Relaxed structures from a DFT study of Cd on Dy's site in Dy2O3 (Ia-3)

They can include metastable forms and reference structures, such as a clean host or a free molecule. Learned potentials proposed many of the starting structures, and made any amorphous part.

A periodic cell (CdDy31O48, charge -3), relaxed in r2SCAN:
80
Lattice="0 0 -10.5989 0 10.5989 0 10.5989 0 0" pbc="T T T"
Dy 2.607 2.959 -10.575
Dy 5.28 5.314 -10.592
Dy 7.966 7.642 -10.571
Dy 2.616 8.282 -10.554
Cd 0.458 0.459 -10.14
O 3.858 1.402 -9.578
O 6.744 3.94 -9.576
O 1.482 6.597 -9.603
O 9.007 9.171 -9.41
O 1.021 3.859 -9.197
O 6.342 6.794 -9.216
O 4.339 9.118 -9.242
O 6.597 0.995 -9.118
O 3.924 4.269 -9.084
O 9.189 6.287 -9.115
O 9.134 1.872 -8.984
O 1.615 9.135 -8.728
Dy 5.301 2.635 -8.315
Dy 10.545 7.93 -8.265
Dy 2.96 0.025 -7.992
Dy 8.282 0.045 -7.983
Dy 2.284 5.301 -7.964
Dy 7.602 5.263 -7.96
Dy 0.024 2.608 -7.639
Dy 5.311 7.977 -7.609
O 9.229 4.275 -6.763
O 3.933 6.349 -6.812
O 6.684 9.562 -6.791
O 1.403 1.022 -6.74
O 4.268 1.515 -6.674
O 6.349 3.786 -6.666
O 1.023 6.745 -6.659
O 9.538 9.082 -6.636
O 9.119 1.357 -6.26
O 1.514 3.925 -6.33
O 6.8 6.657 -6.339
O 3.835 9.229 -6.324
Dy 5.314 0.007 -5.319
Dy 2.635 2.284 -5.298
Dy 7.977 2.989 -5.288
Dy 0.007 5.281 -5.284
Dy 5.289 5.289 -5.31
Dy 2.639 7.603 -5.335
Dy 7.954 8.292 -5.293
Dy 0.001 10.577 -5.308
O 6.792 1.384 -4.257
O 9.099 6.662 -4.257
O 1.483 9.189 -4.312
O 3.786 3.934 -4.25
O 0.995 1.482 -4.002
O 3.94 1.023 -3.854
O 9.561 3.809 -3.915
O 4.26 6.801 -3.941
O 6.342 9.099 -3.937
O 6.657 4.261 -3.799
O 1.383 6.342 -3.806
O 9.226 9.53 -3.784
Dy 5.263 2.64 -2.997
Dy 0.027 7.965 -2.957
Dy 2.333 10.544 -2.669
Dy 7.642 0.028 -2.635
Dy 2.989 5.312 -2.622
Dy 8.292 5.307 -2.644
Dy 0.043 2.615 -2.317
Dy 5.306 7.955 -2.307
O 9.17 1.188 -1.59
O 1.868 1.614 -1.464
O 1.356 4.338 -1.481
O 6.662 6.342 -1.5
O 3.964 9.538 -1.517
O 6.287 1.484 -1.411
O 4.273 3.836 -1.37
O 9.53 6.816 -1.373
O 1.188 9.007 -1.428
O 9.082 3.963 -1.061
O 6.816 9.225 -1.07
O 3.809 6.684 -1.037
Dy 7.93 2.334 -0.054
Dy 5.292 0 -0.022
Dy 10.577 5.292 0

A periodic cell (CdDy31O48, charge +1, net moment 2 μB), relaxed in DD-RSH-CAM:
80
Lattice="0 0 -10.5989 0 10.5989 0 10.5989 0 0" pbc="T T T"
Dy 5.301 5.338 -10.592
Dy 2.725 3.059 -10.532
O 3.8 1.382 -9.554
O 6.785 3.948 -9.552
O 1.491 6.672 -9.568
O 9.025 9.189 -9.498
O 9.515 1.599 -9.212
O 1.055 3.802 -9.211
O 6.353 6.81 -9.223
O 4.239 9.111 -9.226
O 6.697 1.068 -9.117
O 3.939 4.276 -9.08
O 9.239 6.324 -9.12
O 1.339 9.574 -9.119
Dy 5.31 2.655 -8.273
Dy 10.596 7.958 -8.303
Dy 2.962 0.004 -7.957
Dy 2.307 5.336 -7.941
Dy 7.616 5.314 -7.948
Dy 8.237 10.526 -7.939
Dy 5.286 7.948 -7.613
Dy 0.075 2.72 -7.538
O 1.38 1.073 -6.764
O 9.242 4.274 -6.778
O 3.928 6.348 -6.799
O 6.667 9.543 -6.797
O 4.255 1.503 -6.672
O 6.355 3.809 -6.673
O 1.039 6.801 -6.673
O 9.54 9.096 -6.659
O 9.104 1.39 -6.46
O 1.515 3.951 -6.319
O 6.791 6.676 -6.344
O 3.799 9.232 -6.345
Dy 5.306 0.004 -5.309
Dy 10.583 0.002 -5.322
Dy 2.666 2.309 -5.28
Dy 7.944 2.986 -5.32
Dy 0 5.325 -5.284
Dy 5.3 5.304 -5.299
Dy 2.655 7.596 -5.311
Dy 7.941 8.278 -5.286
O 6.824 1.365 -4.255
O 1.476 9.211 -4.318
O 3.811 3.927 -4.243
O 9.098 6.673 -4.248
O 1.055 1.473 -3.883
O 9.551 3.783 -3.927
O 4.247 6.789 -3.923
O 6.348 9.11 -3.921
O 3.945 1.041 -3.82
O 6.68 4.247 -3.819
O 1.368 6.346 -3.782
O 9.229 9.573 -3.803
Dy 5.304 2.656 -3.002
Dy 10.59 7.956 -2.994
Dy 2.345 10.509 -2.756
Dy 8.274 5.31 -2.658
Dy 2.987 5.291 -2.647
Dy 7.619 10.582 -2.635
Dy 10.529 2.642 -2.329
Dy 5.299 7.944 -2.311
O 1.384 4.13 -1.497
O 6.667 6.342 -1.504
O 3.936 9.551 -1.508
O 9.239 1.05 -1.395
O 6.325 1.487 -1.39
O 4.283 3.819 -1.358
O 9.569 6.791 -1.376
O 1.091 9.118 -1.437
O 1.635 1.371 -1.09
O 9.083 3.933 -1.065
O 3.784 6.676 -1.045
O 6.791 9.223 -1.044
Dy 7.853 2.35 -0.061
Cd 10.472 10.354 -0.084
Dy 10.597 5.292 -0.004
Dy 7.947 7.598 -0.007
Dy 2.629 8.317 -0.004
Dy 5.288 10.584 -0.001
